{"formula": "4H-zinc sulphide", "experiment": "volume = 19.81 Å³/atom (4-layer polytype, diffraction)", "xc": "r2SCAN", "average volume per atom [Å^3/atom]": 19.6}
{"formula": "BeCd₄Se₂Te₃", "sg": "Cm", "xc": "vdW-DF3-opt1", "average volume per atom [Å^3/atom]": 29.4}
{"formula": "NiIn₂", "sg": "Fm3̄m", "case": "+2% isotropic strain within the (001) plane", "xc": "PBEsol", "average volume per atom [Å^3/atom]": 19.7}
{"formula": "InGaSSe", "sg": "Pmn2₁", "xc": "r2SCAN", "remark": "doubtful: it relaxed to a cell whose proportions differ from the given one's by over 8%", "average volume per atom [Å^3/atom]": 24.8}